Calculated properties

With r²SCAN, we obtain for As1 Nb4 P3 (C2) a lattice constant a of 4.766 Å, a lattice constant b of 11.53 Å, a lattice constant c of 4.766 Å, a density of 6.842 g/cm³, a mean distance to the nearest neighbour of 2.547 Å and a β of the conventional cell of 90.35 °.
With DFT-LDA, we obtain for As1 Ga1 In1 S3 Sc1 (Cm) a volume of 24.7 Å³/atom.
With HSE, we obtain for Co5 Sb1 Te2 (I4/mmm) (remark: doubtful: it includes the strain energy of another functional's geometry) a formation energy of 0.27 eV/atom.
With r²SCAN, we obtain for Ba2Ag5LaSe5S (Cm) a mean distance from the La site to its 6 nearest neighbours of 2.995 Å.
Calculations on Ca1 Cu2 Si1 (P6₃/mmc) with PET-MAD-S 1.6 (machine-learned potential) yield a lowest optical phonon at the zone centre (negative if imaginary) of 54.36 cm⁻¹.
With r²SCAN, we obtain for B1 Ga1 N2 (P-4m2) an elastic Debye temperature of 952.4 K.
With DFT-LDA, we obtain for B2 C1 Te1 (I-42d) a volume of 11.0 Å³/atom.
With r²SCAN, we obtain for wurtzite BAs (under biaxial strain of +1% in the (10-10) plane) (remark: without LO-TO splitting) a highest zone-center phonon of 694 cm-1. In the lab, unstrained BAs (zinc blende, F-43m) shows a highest zone-centre phonon of 698 cm⁻¹ (single crystal, 294 K, Raman spectroscopy).